crystal & space group & measured & theory & remark & volume [Å³ per atom] \\
\hline
Y4Se3STe2 & C2 & - & PBEsol & - & 30 \\
Fe5Si & P4/mmm & - & SevenNet-0 (machine-learned potential) & doubtful: it relaxed to a cell whose proportions differ from the given one's by over 8% & 11 \\
barium gallium germanide BaGaGe & P-6m2 & - & PBEsol & - & 27 \\
geikielite (magnesium titanate) & - & volume 10.25 Å³/atom (diffraction) & PBEsol & - & 10 \\
Sb2STe2 & R-3m & - & r²SCAN+D3(BJ) & - & 30 \\
Hf4C2AsS & P-6m2 & - & r2SCAN & - & 15 \\
scandium nickel arsenide Sc2NiAs & Amm2 & - & r²SCAN+rVV10 & - & 17 \\
CuAgCdGeSTe3 & P1 & - & HSE06 & - & 28 \\
HfFeIr2CoNiGa2 & I212121 & - & MACE-MPA-0 (machine-learned potential) & - & 14 \\
YGaF6 & Fm-3m & - & HSE06 & - & 17 \\
AuAgCuIn intermetallic & P3m1 & - & SevenNet-0 (machine-learned potential) & - & 18 \\
GaSe2 & P-1 & - & r²SCAN+D3(BJ) & - & 26 \\